{"compound": "spinel cadmium stannate", "method": "r²SCAN", "volume [Å³ per atom]": 13.9, "experiment": "Cd2SnO4 (Pbam): volume = 12.51 Å³/atom (diffraction)"}
{"compound": "MnP-type PdGe", "space_group": "Pnma", "system": "+1% biaxial strain in the (010) plane", "method": "PET-MAD-S 1.6 (machine-learned potential)", "volume [Å³ per atom]": 16.3, "experiment": "unstrained PdGe (Pnma): volume = 15.75 Å³/atom (diffraction)"}
{"compound": "intermetallic TlGaBi2", "space_group": "P4/mmm, #123", "system": "at 6 GPa", "method": "GGA-PBE", "volume [Å³ per atom]": 26.4}
{"compound": "intermetallic TiTa7", "space_group": "P2/m, #10", "method": "r²SCAN", "volume [Å³ per atom]": 18.0}
{"compound": "Co2Li11", "space_group": "I-43m", "method": "GGA-PBEsol", "remark": "not the ground state", "volume [Å³ per atom]": 15.8}
{"compound": "YPdAlO4 (yttrium palladium aluminum oxide)", "space_group": "I4mm, #107", "method": "MACE-MPA-0 (machine-learned potential)", "volume [Å³ per atom]": 14.2}
{"compound": "intermetallic PtAu", "space_group": "Pm-3m, #221", "method": "SevenNet-l3i5 (machine-learned potential)", "volume [Å³ per atom]": 16.9}
{"compound": "SnZn3Hf4O12 (tin zinc hafnium oxide)", "space_group": "Im-3, #204", "system": "ε_[110] = +1.6%, uniaxial", "method": "PET-OMat-S (machine-learned potential)", "volume [Å³ per atom]": 12.3}
{"compound": "Mo4Se3S5", "space_group": "Cm", "system": "-1.2% biaxial strain in the (100) plane", "method": "PET-OMat-S+D3(BJ) (machine-learned potential)", "volume [Å³ per atom]": 18.0}
{"compound": "Ge5Si2C", "space_group": "P3m1, #156", "system": "ε_[11-20] = +3%, uniaxial", "method": "GFN1-xTB (tight binding)", "volume [Å³ per atom]": 21.1}
{"compound": "Sn3SeTe2", "space_group": "P-3m1, #164", "method": "GGA-PBEsol", "volume [Å³ per atom]": 29.4}
{"compound": "rocksalt rubidium bromide", "space_group": "Fm-3m, #225", "method": "GGA-PBEsol", "volume [Å³ per atom]": 39.5, "experiment": "volume = 40.65 Å³/atom (diffraction)"}
{"compound": "W2MoSnS8 (tungsten molybdenum tin sulfide)", "space_group": "P-6m2, #187", "method": "rev-vdW-DF2", "volume [Å³ per atom]": 19.0}
{"compound": "InAlZnO4", "space_group": "R3m", "method": "GGA-PBEsol", "volume [Å³ per atom]": 11.2}
{"compound": "niobium", "space_group": "Im-3m, #229", "system": "at 12 GPa", "method": "GGA-PBEsol", "volume [Å³ per atom]": 16.5, "experiment": "Nb (Im-3m) at ambient pressure: volume = 18.07 Å³/atom (diffraction)"}
{"compound": "calcite-type VBO3", "space_group": "R-3c", "method": "MACE-MPA-0 (machine-learned potential)", "volume [Å³ per atom]": 9.4, "experiment": "volume = 8.64 Å³/atom (diffraction)"}